DD-r²SCANH predicts that hexagonal WSe2 [P-6m2, no. 187] (at 4 GPa) has a calculated E_gap of 1.64 eV. Experimentally, WSe2 (P-6m2) has an optical gap of 1.74 eV (film, 1 layer, 12 K, micro-photoluminescence).

BLYP predicts that rhombohedral MgScAlHfO6 [R3, no. 146] has a calculated E_gap of 4.55 eV.

HSE06 predicts that cubic Hf3Pb [Pm-3n, no. 223] has a calculated E_gap of 0.00 eV.

r2SCAN predicts that V4AuAlB2 [P-6m2] (on the lattice of V4AuAlC2) has a calculated E_gap of 0.00 eV.

mBJ gives trigonal MgZn2O3 [P-3m1, no. 164] (-0.8% biaxial strain in the (0001) plane) a calculated E_gap of 3.45 eV. In experiments on MgZn2O3 (alloy, P63mc), the band gap is 3.99 eV (film, optical transmission).

HSE06 gives zinc-blende SiSn (-0.75% biaxial strain in the (111) plane) a calculated E_gap of 1.11 eV.

rev-vdW-DF2 gives monoclinic Bi4Ga4Se8TeS3 [Pm, no. 6] a calculated E_gap of 0.00 eV.

PBEsol gives monoclinic Au3BiTe4 [C2/m, no. 12] a calculated E_gap of 0.00 eV.

LDA predicts that Pt3NiS8 [R-3m] has a calculated E_gap of 0.23 eV.

LDA predicts that monoclinic CoNiSi2 [P2_1/m, no. 11] has a calculated E_gap of 0.00 eV.

HSE06 gives tetragonal BaSrCaFeO6 [P4_2/mmc, no. 131] a calculated E_gap of 0.00 eV.

HSE06 gives rhombohedral BaCa3Rh6Cu2 [R3m, no. 160] a calculated E_gap of 0.00 eV.

HSE06 gives orthorhombic Mn4Co2PdNi [Amm2, no. 38] a calculated E_gap of 0.00 eV.

r2SCAN predicts that tetragonal Mn3CoIn4 [P4/mmm, no. 123] has a calculated E_gap of 0.00 eV.

HISS predicts that rhombohedral IrCo2AgAl4 [R-3m, no. 166] (on the lattice of IrCo2NiAl4) has a calculated E_gap of 0.00 eV.

HSE06 gives cubic Cu2Sn3Pb [Pn-3m, no. 224] a calculated E_gap of 0.00 eV.

HSE06 gives tetragonal Ag3InAl2Se6 [I-4, no. 82] a calculated E_gap of 1.79 eV.

SG4 predicts that hexagonal ZrRuSi [P-62m, no. 189] has a calculated E_gap of 0.00 eV. In the lab, ZrRuSi (P-62m) shows a band gap of 0 eV (Fe2P type, a metal, no gap).

HSE06 gives orthorhombic SrSnO3 [Imma, no. 74] (at 5 GPa) a calculated E_gap of 3.85 eV. Experiment gives SrSnO3 (Pnma) at ambient pressure a band gap of 4.1 eV.

PBEsol+DMFT predicts that tetragonal Mn3Pt [P-4m2, no. 115] (-0.8% uniaxial strain along [100]) has a calculated E_gap of 0.00 eV. Experimentally, unstrained Mn3Pt (cubic L1_2, Pm-3m) has a band gap of 0 eV (metallic, no gap).

SCAN+rVV10 gives hexagonal YNi2Pb [P6_3/mmc, no. 194] a calculated E_gap of 0.00 eV.

AM05 predicts that monoclinic Ta2Se3 [P2_1/m, no. 11] (+1.5% biaxial strain in the (100) plane, other dimensions held) has a calculated E_gap of 0.00 eV.

HSE06 gives monoclinic Ta3CoBi [P2_1/m, no. 11] a calculated E_gap of 0.00 eV.

HSE06 gives hexagonal RuSe2 [P6_3/mmc, no. 194] a calculated E_gap of 0.00 eV. In experiments on RuSe2 (Pa-3), the band gap is 0.9 eV.